Simulation summary

At the DFT (r2SCAN) level, CaMn2Sb2 (space group P-3m1) (+1% biaxial strain in the (0001) plane) (remark: not the ground state) shows a computed bandgap energy of 0.00 eV.
According to hybrid DFT (HSE06), LaMg2Si2 (space group P-3m1) has a D(E) averaged from about 0.2 eV below to about 0.2 eV above EF of 0.449 states/eV per atom.
According to r²SCAN+rVV10, Ge3SiC4 (space group P-6m2) has a computed bandgap energy of 1.71 eV.
At the TM level, Li2SiTe3 (space group Imm2) shows an effective mass of electrons of 0.31 m₀.
According to SevenNet-0 (machine-learned potential), CoNiW2P4 (space group P-3m1) has a formation enthalpy of -0.51 eV per atom.
At the DFT (LDA) level, Li8Cu (space group I4/mmm) shows a computed bandgap energy of 0.00 eV.
At the DFT (r2SCAN) level, Pb4Hg2SeTe5 (space group Cm) shows an effective mass of electrons of 0.23 m₀.
According to MACE-MPA-0 (machine-learned potential), Al2SnS4 (space group Cmcm) has a formation enthalpy of -0.77 eV per atom.
At the PET-OMat-S (machine-learned potential) level, IrCuAl6 (space group P-6m2) shows a Hill-averaged shear modulus GH of 16.99 GPa, a Young's modulus E in the Hill approximation of 48.57 GPa, an elastic constant C11 of 150.0 GPa, an elastic constant C12 of 144.6 GPa, an elastic constant C13 of 58.80 GPa and an elastic constant C33 of 211.7 GPa.
At the TASK level, CdLi2SiTe4 (space group I-42m) shows a computed minimum direct band gap of 2.368 eV.
According to DFT (r2SCAN), Y6WO12 (space group R-3) has a cell length a of 9.769 angstrom, a unit cell dimension c of 9.328 angstrom, a theoretical density of 5.875 g cm⁻³ and a mean NN distance of 2.096 angstrom. In experiments on it, a = 9.755, c = 9.313 Å (powder X-ray diffraction). In experiments on Y6WO12 (Fm-3m), the density is 6000 kg/m³, or 6 g/cm³.
At the DFT (LDA) level, C4H6 (space group C2/m) shows an effective mass of electrons of 0.86 m₀.
At the WC level, Ca2CoZnO2S2 (space group P3m1) shows a magnetic moment of 0.36 μB per atom.
At the r²SCAN+rVV10 level, TaNiB (space group Cmcm) (at 4 gigapascals) shows a D(E) averaged from about 0.2 eV below to about 0.2 eV above EF of 0.317 states/eV per atom.
At the DFT-PBEsol level, MnRh2Cu6 (space group C2/m) shows a theoretical density of 9.854 g cm⁻³, a mean NN distance of 2.507 angstrom, a cell length a of 11.01 angstrom, a lattice constant b of 3.581 angstrom, a unit cell dimension c of 5.783 angstrom and a conventional unit-cell parameter β of 108.4 deg.
At the DFT-PBEsol level, Pb3CdSe2Te2 (space group R-3m) (+1.5% biaxial strain in the (11-20) plane) shows a harmonic average of the effective mass of holes over crystal directions of 0.424 m₀, an elastic strain energy of 2.701 meV/atom and a direction-averaged in-plane stress σip (positive for tension) of 1.010 GPa.
At the rVV10 level, C6H5ClN2O2 (space group Pc) shows a shortest O nearest-neighbour distance of 1.256 angstrom and a d_max from O to its first coordination shell of 1.275 angstrom.
According to DFT-PBEsol, MgAg2SnTe4 (space group Ama2) has a formation enthalpy of -0.26 eV per atom.
According to TPSSh, Ba2MgCdAs4 (space group I-4m2) has a computed bandgap energy of 0.38 eV.
At the MACE-MPA-0 (machine-learned potential) level, Sr2CaLaNi8 (space group R3m) (at 4 gigapascals) shows a mean atomic volume of 16.0 Å3/atom.
According to DFT-PBEsol, RuCo5 (space group Cmmm) has a D(E) averaged from about 0.2 eV below to about 0.2 eV above EF of 1.626 states/eV per atom, a spin polarisation near the Fermi level of -11.01 %, a Hill-averaged shear modulus GH of 129.9 GPa, a Young's modulus E in the Hill approximation of 323.8 GPa, a largest local spin magnetic moment μ_spin of 1.290 μB and a polycrystalline Poisson's ratio ν (Hill average) of 0.246.
According to PET-MAD-S 1.6 (machine-learned potential), In5AlP6 (space group Pm) (remark: without LO-TO splitting) has a highest Γ-point phonon frequency of 409 1/cm.
At the DFT (r2SCAN) level, InBiNb2O8 (space group I-4) shows a mean atomic volume of 12.4 Å3/atom.
At the DFT (r2SCAN) level, ZrTiIr4Cu2 (space group P4/mmm) (+2% biaxial strain in the (100) plane, other dimensions held) shows a mean NN distance of 2.706 angstrom, a shortest Zr nearest-neighbour distance of 2.771 angstrom and a d_max from Zr to its first coordination shell of 2.834 angstrom.
At the hybrid DFT (HSE06) level, CdIn4P4S (space group R3m) (-1% biaxial strain in the (0001) plane) shows a cell length a of 4.127 angstrom, a unit cell dimension c of 51.48 angstrom, a theoretical density of 4.774 g cm⁻³, a mean NN distance of 2.522 angstrom, a shortest In nearest-neighbour distance of 2.499 angstrom and a d_max from In to its first coordination shell of 2.571 angstrom.
At the MS2 level, TaNi (space group Pm-3m) shows a D(E) averaged from about 0.2 eV below to about 0.2 eV above EF of 1.311 states/eV per atom.
At the DFT-PBEsol level, Mn3Pt5 (space group P2/m) shows a shortest Mn nearest-neighbour distance of 2.641 angstrom and a d_max from Mn to its first coordination shell of 2.769 angstrom.
At the HISS level, MoPd5 (space group P-62m) shows a frequency of the lowest Γ-point optical mode (negative values denote imaginary frequencies) of 102.2 1/cm.
At the HSE12s level, C6H2Br2N2O (space group P212121) shows a computed bandgap energy of 2.68 eV.
At the hybrid DFT (HSE06) level, HfGe3O8 (space group P-1) (P-1-type order, 46% pairs of dissimilar atoms) shows a theoretical density of 7.379 g cm⁻³, a mean NN distance of 1.860 angstrom, a cell length a of 6.497 angstrom, a lattice constant b of 6.779 angstrom and a unit cell dimension c of 6.983 angstrom.
At the DFT (r2SCAN) level, Mo4Cr3WMn4Al4 (space group P-43m) (remark: doubtful) shows a computed bandgap energy of 0.00 eV.
According to DFT (r2SCAN), SrMnSO6 (space group P312) has a magnetic moment of 0.33 μB per atom.